LiCd2P2 (I4/mmm, No. 139) by r²SCAN+rVV10 (remark: without LO-TO splitting) → highest-frequency Γ mode without LO–TO splitting 242 cm^-1
alpha-aluminium fluoride (R-3c, No. 167), under 5 GPa by PBEsol (remark: without LO-TO splitting) → highest-frequency Γ mode without LO–TO splitting 690 cm^-1
MgGeO2 (R-3m, No. 166) by PET-OMAD-S (machine-learned potential) (remark: without LO-TO splitting) → highest-frequency Γ mode without LO–TO splitting 507 cm^-1
hexagonal WC (P-6m2), +3% biaxial strain in the (0001) plane by PBE (remark: without LO-TO splitting) → highest-frequency Γ mode without LO–TO splitting 565 cm^-1
3R-cuprous aluminate, under 12 GPa by PBEsol (remark: without LO-TO splitting) → highest-frequency Γ mode without LO–TO splitting 807 cm^-1; vs measured: CuAlO2 (delafossite, R-3m) at ambient pressure: highest zone-centre phonon = 767 cm⁻¹ (powder, Raman spectroscopy)
RhCuTi2 (P4/mmm, No. 123) by PET-OMat-S (machine-learned potential) (remark: without LO-TO splitting) → highest-frequency Γ mode without LO–TO splitting 276 cm^-1
CsCl-type TiRu, biaxially strained by +3% in the (110) plane by r²SCAN (remark: without LO-TO splitting) → highest-frequency Γ mode without LO–TO splitting 222 cm^-1
cubic zinc selenide, biaxially strained by +1.6% in the (001) plane by PET-MAD-S 1.6 (machine-learned potential) (remark: without LO-TO splitting) → highest-frequency Γ mode without LO–TO splitting 204 cm^-1; vs measured: unstrained ZnSe (zinc blende, F-43m): highest zone-centre phonon = 205 cm⁻¹ (powder, 300 K, Raman scattering)
KZnP (P6_3/mmc, No. 194) by PBEsol (remark: without LO-TO splitting) → highest-frequency Γ mode without LO–TO splitting 327 cm^-1
CaCu5 (P6/mmm, No. 191), constrained to the SrCu5 lattice by PET-OMAD-S (machine-learned potential) (remark: without LO-TO splitting) → highest-frequency Γ mode without LO–TO splitting 243 cm^-1
D022 vanadium trialuminide (I4/mmm, No. 139), uniaxial [110] strain of -2.4%, laterally clamped by MACE-MPA-0 (machine-learned potential) (remark: without LO-TO splitting) → highest-frequency Γ mode without LO–TO splitting 369 cm^-1
K2PtC2 (P-3m1, No. 164) by WC (remark: without LO-TO splitting) → highest-frequency Γ mode without LO–TO splitting 1799 cm^-1; vs measured: highest zone-centre phonon = 1840 cm⁻¹ (powder, Raman)
Na2O (Fm-3m), at 5 GPa by PBEsol (remark: without LO-TO splitting) → highest-frequency Γ mode without LO–TO splitting 335 cm^-1
LiO3Br (R3m, No. 160) by PBEsol (remark: without LO-TO splitting) → highest-frequency Γ mode without LO–TO splitting 799 cm^-1
hexagonal close-packed titanium, biaxially strained by +1.6% in the (0001) plane by GFN1-xTB (tight binding) (remark: without LO-TO splitting) → highest-frequency Γ mode without LO–TO splitting 301 cm^-1
CdZnS2 (P-4m2, No. 115) by PBEsol (remark: without LO-TO splitting) → highest-frequency Γ mode without LO–TO splitting 314 cm^-1